First-principles data

DFT-r2SCAN gives Sc2AsTe (R-3m) an a-axis lattice constant of 3.982 Å, a unit-cell edge length c of 20.04 Å, a mass density of 5.294 g/cm³, a mean distance to the closest neighbouring atom of 2.777 Å and a smallest interatomic separation of 2.706 Å.
DFT-PBEsol gives Cr incorporated on the Mn sublattice in MnFe3Co3 (Fmm2, no. 42) (14.3% Cr doping) (remark: doubtful) an a-axis lattice constant of 2.768 Å, a unit-cell edge length b of 3.968 Å, a unit-cell edge length c of 27.70 Å, a mean distance between the dopant and its 8 nearest neighbours of 2.413 Å and a volume change per atom of 0.265 %.
DFT-r2SCAN gives P incorporated on the N sublattice in CaCo2Si2N (I4/mmm, no. 139) (1/5 substitution) an a-axis lattice constant of 3.755 Å, a unit-cell edge length c of 12.00 Å, a mean distance between the dopant and its 2 nearest neighbours of 2.184 Å and a volume change per atom of 4.445 %.
DFT-r2SCAN predicts that RbFe2Te3 (C2221) has an a-axis lattice constant of 10.31 Å, a unit-cell edge length b of 12.68 Å and a unit-cell edge length c of 6.068 Å.
DFT-r2SCAN predicts that ScIr2In (P4/mmm, no. 123) has an a-axis lattice constant of 4.355 Å and a unit-cell edge length c of 3.481 Å.
DFT-r2SCAN gives Se incorporated on the P sublattice (site 1 of 2) in ordered InP0.5As0.25Sb0.25 (I-4, no. 82) (1/10 substitution) an a-axis lattice constant of 6.148 Å, a unit-cell edge length c of 12.28 Å, a mean distance between the dopant and its 4 nearest neighbours of 2.749 Å and a volume change per atom of 1.604 %.
DFT-r2SCAN predicts that Mo incorporated on the Bi sublattice in BaBi2O6 (Fddd, no. 70) (1/8 substitution) has an a-axis lattice constant of 7.916 Å, a unit-cell edge length b of 8.100 Å, a unit-cell edge length c of 19.27 Å, a mean distance between the dopant and its 6 nearest neighbours of 1.936 Å and a volume change per atom of -1.157 %.
DFT-PBEsol gives Ge substituting for C (site 5 of 8) in Ti3Si5C8 (R3m) (12.5% Ge) an a-axis lattice constant of 3.165 Å, a unit-cell edge length c of 68.70 Å, a mean distance between the dopant and its 4 nearest neighbours of 2.640 Å and a volume change per atom of 10.38 %.
DFT-r2SCAN gives Mn incorporated on the Ti sublattice (site 2 of 2) in Ti8GaC4 (C2/m, no. 12) (1/16 substitution) an a-axis lattice constant of 14.79 Å, a unit-cell edge length b of 3.087 Å, a unit-cell edge length c of 10.53 Å, a mean distance between the dopant and its 3 nearest neighbours of 1.934 Å and a volume change per atom of -1.839 %.
DFT-r2SCAN gives Y2PdGa (P21/m, no. 11) an a-axis lattice constant of 5.923 Å, a unit-cell edge length b of 4.507 Å and a unit-cell edge length c of 7.443 Å.
DFT-r2SCAN predicts that In incorporated on the Au sublattice in NbAu2 (P6/mmm, no. 191) (1/18 substitution) has an a-axis lattice constant of 4.670 Å, a unit-cell edge length c of 2.759 Å, a mean distance between the dopant and its 11 nearest neighbours of 2.920 Å and a volume change per atom of 0.926 %.
DFT-r2SCAN gives ordered Cd0.25Hg0.75Te (I-42m, no. 121) an a-axis lattice constant of 6.572 Å, a unit-cell edge length c of 13.15 Å, a mass density of 7.160 g/cm³, a mean distance to the closest neighbouring atom of 2.844 Å and an average nearest-neighbor distance around Hg (CN = 4) of 2.848 Å.
DFT-r2SCAN predicts that Sb incorporated on the Te sublattice (8-fold site) in Tl4PbTe3 (I4/mcm, no. 140) (1/12 substitution) has an a-axis lattice constant of 8.951 Å, a unit-cell edge length c of 13.18 Å, a mean distance between the dopant and its 8 nearest neighbours of 3.294 Å and a volume change per atom of -1.164 %.
DFT-r2SCAN predicts that MgPt2Al2 (Pmmn, no. 59) (remark: doubtful: the k-mesh, or the interpolation on it, may be too coarse) has an a-axis lattice constant of 4.201 Å and a unit-cell edge length c of 9.200 Å.
DFT-r2SCAN predicts that Sc incorporated on the Zr sublattice in Hf4ZrCu (P4/mmm, no. 123) (1/4 substitution) has an a-axis lattice constant of 3.148 Å, a unit-cell edge length c of 12.47 Å, a mean distance between the dopant and its 12 nearest neighbours of 3.216 Å and a volume change per atom of 0.215 %.
DFT-r2SCAN gives Ag incorporated on the Zn sublattice in zinc telluride (P6422, no. 181) (1/12 substitution) an a-axis lattice constant of 4.315 Å, a unit-cell edge length c of 9.666 Å, a mean distance between the dopant and its 4 nearest neighbours of 2.779 Å and a volume change per atom of 0.630 %.
DFT-PBEsol gives fct CoPt an a-axis lattice constant of 2.660 Å and a unit-cell edge length c of 3.663 Å. In the lab, it shows a = 2.691, c = 3.684 Å (diffraction).
DFT-HSE06 gives Br incorporated on the Te sublattice in KMgTlSiTe4 (I222, no. 23) (1/16 substitution) an a-axis lattice constant of 7.153 Å, a unit-cell edge length b of 8.583 Å, a unit-cell edge length c of 8.617 Å, a mean distance between the dopant and its 2 nearest neighbours of 2.932 Å and a volume change per atom of 0.834 %.
DFT-r2SCAN gives Zr incorporated on the Hf sublattice (9-fold site) in Hf2MoPtSi2 (Pmn21, no. 31) (1/8 substitution) (remark: doubtful: the cells may differ in a second way, such as a distortion that only some of them made, so their differences needn't come from the stated change) an a-axis lattice constant of 3.764 Å, a unit-cell edge length b of 6.711 Å, a unit-cell edge length c of 7.791 Å and a mean distance between the dopant and its 9 nearest neighbours of 2.903 Å.
DFT-r2SCAN gives Ga incorporated on the Nb sublattice in ferroelectric LN (R3c, no. 161) (1/8 substitution) an a-axis lattice constant of 5.108 Å, a unit-cell edge length c of 13.94 Å, a mean distance between the dopant and its 6 nearest neighbours of 1.978 Å and a volume change per atom of -0.483 %.
DFT-r2SCAN gives ordered Ta0.5Nb0.5P (C2, no. 5) an a-axis lattice constant of 4.710 Å, a unit-cell edge length b of 11.43 Å, a unit-cell edge length c of 7.445 Å and a β angle of the conventional unit cell of 108.4 degrees.
DFT-r2SCAN gives ScTi5N6 (C2/m) an a-axis lattice constant of 5.230 Å, a unit-cell edge length b of 9.059 Å and a unit-cell edge length c of 5.235 Å.
DFT-r2SCAN gives Cd incorporated on the Lu sublattice in M'-lutetium tantalate (1/4 substitution) an a-axis lattice constant of 5.014 Å, a unit-cell edge length b of 5.739 Å, a unit-cell edge length c of 5.243 Å, a mean distance between the dopant and its 8 nearest neighbours of 2.486 Å and a volume change per atom of 4.944 %.
r2SCAN+D3(BJ) predicts that Cl incorporated on the Te sublattice in skippenite (Bi2Se2Te) (R-3m, no. 166) (25% Cl doping) has an a-axis lattice constant of 4.246 Å, a unit-cell edge length c of 29.55 Å, a mean distance between the dopant and its 6 nearest neighbours of 3.217 Å and a volume change per atom of -0.221 %.
DFT-r2SCAN predicts that Pd substituting for Ir in YIrAl4Si2 (P4/mmm) (1 in 4) has an a-axis lattice constant of 4.186 Å, a unit-cell edge length c of 8.071 Å, a mean distance between the dopant and its 8 nearest neighbours of 2.517 Å and a volume change per atom of 0.095 %.
DFT-r2SCAN gives N incorporated on the O sublattice (site 3 of 3) in Ca3ZnO4 (Pmn21, no. 31) (1/16 substitution) an a-axis lattice constant of 7.665 Å, a unit-cell edge length b of 6.617 Å, a unit-cell edge length c of 4.798 Å, a mean distance between the dopant and its 5 nearest neighbours of 2.353 Å and a volume change per atom of 0.731 %.
DFT-r2SCAN predicts that Sr incorporated on the Rb sublattice in vacancy-ordered double perovskite rubidium hexachloroplatinate(IV) (1/8 substitution) has an a-axis lattice constant of 9.877 Å, a mean distance between the dopant and its 12 nearest neighbours of 3.343 Å and a volume change per atom of -3.242 %.
DFT-r2SCAN predicts that HfPd5Zn (P4/mmm, no. 123) has an a-axis lattice constant of 4.035 Å and a unit-cell edge length c of 6.895 Å.
DFT-r2SCAN gives Mo incorporated on the Ti sublattice (14-fold site) in Ti6BSb2 (P-62m, no. 189) (1/18 substitution) an a-axis lattice constant of 7.008 Å, a unit-cell edge length c of 3.522 Å, a mean distance between the dopant and its 2 nearest neighbours of 2.369 Å and a volume change per atom of -0.294 %.
DFT-PBEsol gives Mg incorporated on the Sc sublattice in SrScSb (P4/nmm, no. 129) (1/8 substitution) an a-axis lattice constant of 4.535 Å, a unit-cell edge length c of 8.495 Å, a mean distance between the dopant and its 8 nearest neighbours of 3.106 Å and a volume change per atom of -0.019 %.
DFT-r2SCAN gives Ga4Al3P3Sb4 (R3m, no. 160) an a-axis lattice constant of 4.146 Å and a unit-cell edge length c of 71.23 Å.
DFT-PBEsol predicts that LaReIn5 (P4/mmm, no. 123) has an a-axis lattice constant of 4.738 Å, a unit-cell edge length c of 7.511 Å, a mass density of 8.855 g/cm³, a mean distance to the closest neighbouring atom of 2.928 Å and an average nearest-neighbor distance around Re (CN = 8) of 2.777 Å.